DFT results

| formula | space group | case | method | remark | theoretical energy band gap [eV] | lab value |
|---|---|---|---|---|---|---|
| In₃GaN₄ | P6₃mc | - | r²SCAN | - | 0.4 | - |
| MgV₃O₆ | C2/m | - | HSE | - | 1.8 | - |
| Cd₇Be₈SnO₁₆ | I4̄ | spin-unpolarized | r2SCANh | - | 1.2 | - |
| Mg₅In₂Se₈ | P3̄m1 | - | r2SCAN+rVV10 | - | 1.3 | - |
| Sc₂TiPt₃ | Immm | - | r2SCAN+rVV10 | - | 0.0 | - |
| CaAg₇(P₂O₇)₄ | C2 | - | HSE | - | 1.9 | - |
| Pt31HfS32 | Imm2 | - | HSE | - | 0.0 | - |
| Sr3Mg8Sc(PO4)8 | P3 | - | PBE0 | - | 1.6 | - |
| In₁₁TiW₁₂O₄₈ | Cmmm | - | r2SCAN+U | - | 1.3 | - |
| Ba₂HgO₃ | R3̄m | - | HSE | - | 3.6 | - |
| K₃Ta₃O₆(BO₃)₂ | P6̄2m | - | HSE | - | 4.2 | band gap = 4.2 eV (powder) |
| monoclinic NaSbS₂ | - | - | HSE | - | 1.6 | optical gap = 1.73 eV (at room temperature, by diffuse reflectance, on a powder) |
| NaLa12Ag3Ge4S28 | P3 | - | r2SCANh | - | 2.7 | - |
| wurtzite GaP | - | - | GGA-PBEsol | - | 1.3 | GaP (wurtzite, P63mc): band gap = 2.13 eV (nanostructure, 4 K) |
| Cs₃Cu₄Hg(SO₄)₈ | P1 | - | r2SCAN+U | - | 0.6 | - |
| IrSbTe | P2₁3 | - | HSE | - | 1.2 | - |
| Lu₂TiO₅ | Pnma | - | HSE | - | 5.1 | - |
| perrierite-type Sr₄Ti₅Si₄O₂₂ | C2/m | - | r²SCAN | - | 2.4 | - |
| tsumoite (BiTe) | - | - | vdW-DF-cx | - | 0.0 | - |
| Nd2S3 | Pnma | - | HSE06+D3 | 4f levels left out | 1.4 | Nd2S3 (phase not stated): band gap = 2.7 eV |
| LiCl | P63mc | - | evGW0 | - | 9.8 | LiCl (rock salt, Fm-3m): band gap = 9.4 eV (mostly low-temperature values) |
| Zn₄Si₂O₇(OH)₂·H₂O | Imm2 | - | HSE | - | 5.2 | - |
| CdZn₄O₅ | Cmc2₁ | - | HSE | - | 2.1 | - |
| AgInTeS | Cc | - | HSE | - | 1.1 | - |
| Rb₁₆Hg₇CrF₃₂ | P4/mmm | - | r2SCAN0 | - | 0.0 | - |
| Bi₇InV₂₄O₇₂ | C2 | - | HSE | - | 4.0 | - |
| Pb7In16SnO40 | Fmm2 | - | r²SCAN | - | 0.9 | - |
| Be₁₅InGe₁₆P₃₂ | P4̄ | - | HSE | - | 0.0 | - |
| Ag₈Mg₃Ga₄NbF₂₈ | P1 | - | HSE | - | 2.4 | - |
| BiInO₄ | P2/c | - | HSE | - | 1.1 | - |
| Ti₃B₃N | Cmcm | - | HSE | - | 0.0 | - |
| Sn₂GeO₆ | P4₂/mnm | - | HSE | - | 3.0 | - |